[optB88-vdW] 2H-WS2 in P63/mmc: wavenumber of the lowest-lying optical phonon at the Brillouin zone centre (negative if imaginary) = 29.34 cm-1
[PBEsol] PbTiN₂ in P4/nmm, -3.6% isotropic strain within the (100) plane: atomic volume = 13.5 Å3/atom
[LDA] Sn₃P₄ in P6₃/m: C44 = 13.40 GPa
[r2SCAN] NbSSe in P3m1 (remark: doubtful): density of states within about 0.4 eV of the Fermi energy = 0.671 states/eV per atom
[GLLB-SC] NaCl-type CsBr: calculated E_gap = 8.58 eV [experiment: CsBr (Pm-3m): band gap = 7.3 eV]
[WC] Cr₃Mn₃Pt₂ in P6̄m2, lattice parameters set to Mo₃Mn₃Pt₂ values (remark: doubtful): density of states within about 0.2 eV of the Fermi energy = 1.092 states/eV per atom
[PET-OMat-S (machine-learned potential)] Sn in Fm-3m: B_0 = 46 GPa [experiment: Sn (tetragonal, I41/amd): bulk modulus = 55.4 GPa (298 K)]
[PET-OMat-S (machine-learned potential)] Cd6HgTe7 in R3m, +1.5% uniaxial strain along [0001]: strain energy E_s = 1.275 meV/atom, uniaxial stress (tension positive) = 0.737 GPa
[rSCAN] Y₂GaAl₃N₆ in P3m1, lattice parameters set to Sc₂GaAl₃N₆ values: calculated E_gap = 0.63 eV
[r2SCAN] WGeSi in Cmcm, +1% isotropic strain within the (010) plane: atomic volume = 14.5 Å3/atom
[PBE] In₂GaAs₃ in Cc: ΔE_f = -0.26 eV/atom
[vdW-DF-cx] LuVHg in Fmm2, -3% biaxial strain parallel to (010), zero out-of-plane strain: maximum site-projected spin moment = 2.589 μB